PBEsol gives a neutral vacant Sn site (site 7 of 9) in Sn₉Si [Cm] (supercell of 30 atoms) an avg. 1NN radial relaxation around the defect (+ outward, − inward) of -0.631 Å and a largest host-atom relaxation distance of 0.675 Å.
PBE gives the (010) face of monoclinic hafnium dioxide (10.4 Å thin film) a calculated Eg (direct) of 1.786 eV. When bulk HfO2 (monoclinic, P21/c) is measured, the smallest direct gap is 5.61 eV (powder, 300 K, diffuse reflectance).
PBE gives C substituting for P (site 2 of 2) in Al4P3As [P-4m2] (under +1.5% of biaxial strain in the (001) plane, 1 in 12) a lattice parameter a of 3.993 Å, a cell length c of 10.72 Å, an average distance from the impurity site to the 4 nearest atoms of 2.036 Å and a volumetric strain based on volume per atom of -2.257 %.
PBE predicts that an Al-for-Zn substitution in Mg₄CdZnO₆ [P3̄m1] (1 out of 4) (remark: doubtful: it includes the strain energy of another functional's geometry) has a substitution energy E_sub of -2.19 eV.
HSEsol gives the (010) face of YScInN₃ [Imm2] (9.5 Å thin film) an electron affinity of 2.21 eV.
PET-OMat-S (machine-learned potential) predicts that fluorite-type CoSi2 [Fm-3m] has an average volume per atom of 12.8 Å^3/atom. When it is measured, the volume is 12.87 Å³/atom (diffraction).
PBEsol predicts that HfSi₃O₈ [C2] has a lattice parameter a of 7.480 Å, a cell length b of 7.627 Å and a cell length c of 7.527 Å.
SevenNet-l3i5 (machine-learned potential) gives the (112̄0) face of hexagonal gallium monophosphide (15.3 Å thin film) a surface energy per unit area of 0.62 J m-2. Experimentally, GaP (F-43m) has a surface energy of 2 J/m² (single crystal, (111) face, indentation bend fracture).
PBEsol gives RuIrCo₃ [Cm] a density of states N(E) averaged over approximately EF ± 0.4 eV of 1.443 states/eV per atom, a spin polarization P close to the Fermi level of -4.67 % and a highest spin moment of any atom of 0.881 Bohr magnetons.
LDA predicts that a nanosheet of Mo₂S₃Se [C2/m] (3-layer slab) (remark: doubtful) has a valence band maximum below the vacuum level of 5.23 eV.
PBEsol gives a sheet of tetradymite (Bi2Te2S) [R-3m] (2 layers) a calculated Eg (direct) of 0.688 eV. In experiments on bulk Bi2Te2S (R-3m), the band gap is 0.22 eV (polycrystal, from the Seebeck coefficient against temperature).
PBEsol predicts that the (010) surface of SiO2 [Cc] (8.7 Å film) has a valence band maximum below the vacuum level of 6.61 eV. As measured, SiO2 (amorphous) has an ionisation energy of 9.4 eV.